{"formula": "Rb2KCrH6", "sg": "No. 225", "xc": "DFT (r2SCAN)", "highest H NQR frequency [MHz]": 0.038}
{"formula": "SrPd2GeSi", "sg": "No. 129", "xc": "DFT (r2SCAN)", "lightness (L*)": 86, "a* (CIELAB colour)": -3, "b*": 13, "chroma in the CIE L*a*b* colour space": 14}
{"formula": "Hf4C2Se", "sg": "No. 166", "xc": "DFT (r2SCAN)", "D_calc [g/cc]": 12}
{"formula": "Sr2AlIrO6", "sg": "No. 225", "xc": "DFT (r2SCAN)", "largest magnetic moment from the spin density integrated over an atomic sphere [Bohr magnetons]": 0.69}
{"formula": "Rb2ZrBr8", "sg": "C2/m", "xc": "r²SCAN+rVV10", "V/N [Å³/atom]": 39.3}
{"formula": "Sr3Pt4Zn4", "sg": "No. 71", "xc": "DFT (r2SCAN)", "Sr 4d PDOS at E_F (states/eV/Sr atom)": 0.36, "Pt 5d PDOS at E_F (states/eV/Pt atom)": 0.21, "Zn 3d PDOS at E_F (states/eV/Zn atom)": 0.009}
{"formula": "C10H12La2O16", "sg": "No. 14", "xc": "r²SCAN+rVV10", "n-type DOS effective mass [m0]": 13, "effective density of states at the conduction band edge at room temperature [cm⁻³]": 1.2e+21, "E_CB2 − E_CB1 [eV]": 0.00, "hole effective mass m_h* [m0]": 9.3, "m_dh* [m0]": 11, "effective density of states at the valence band edge at room temperature [cm⁻³]": 9e+20}
{"formula": "Zr2Co4P3", "sg": "No. 189", "xc": "DFT (r2SCAN)", "Zr 4d PDOS at E_F (states/eV/Zr atom)": 0.26, "Co 3d PDOS at E_F (states/eV/Co atom)": 0.57, "P 3p PDOS at E_F (states/eV/P atom)": 0.13}
{"formula": "Ni3RuSi2", "sg": "Pmc21", "xc": "DFT (r2SCAN)", "lightness (L*)": 76, "a* (CIELAB colour)": 0.00, "b*": 3, "chroma in the CIE L*a*b* colour space": 3}
{"formula": "La2RuIn", "sg": "Cmcm", "xc": "DFT (r2SCAN)", "reflectance at 450 nm [%]": 51, "reflectance at 550 nm [%]": 52, "reflectance at 633 nm [%]": 53, "reflectance at 650 nm [%]": 53}
{"formula": "BiFeO3", "sg": "No. 167", "xc": "r²SCAN+U shifted to the HSE06 gap", "static refractive index n(0)": 2.67, "high-frequency dielectric constant": 7.13, "589 nm refractive index": 2.87, "Δn(λ → ∞)": 0.048, "optical birefringence at 589 nm": 0.038, "direct absorption onset at α = 1 μm⁻¹ [eV]": 2.79, "experimental value": "BiFeO3 (R3c): refractive index = 2.6 (film, at 635 nm, transmission); BiFeO3 (R3c): size of the birefringence = 0.34 (at 550 nm, optically negative, 297 K, retardation measured on an oblique cut)"}
{"formula": "MgMnRu2", "sg": "No. 123", "xc": "DFT (r2SCAN)", "V/N [Å³/atom]": 14.1}